Simulation summary

When RhIrO4 (Cmmm, #65) is calculated with PBE (remark: without LO-TO splitting), the highest Γ-point phonon frequency is 718 cm⁻¹.

In experiments on MoSSe (P3m1), the optical gap is 1.78 eV (film, 1 layer, 0 K, photoluminescence of the neutral exciton). We ran LDA on an ultrathin sheet of MoSSe (P-3m1, #164) (number of layers: 4) and found that its calculated E_gap is 0.62 eV.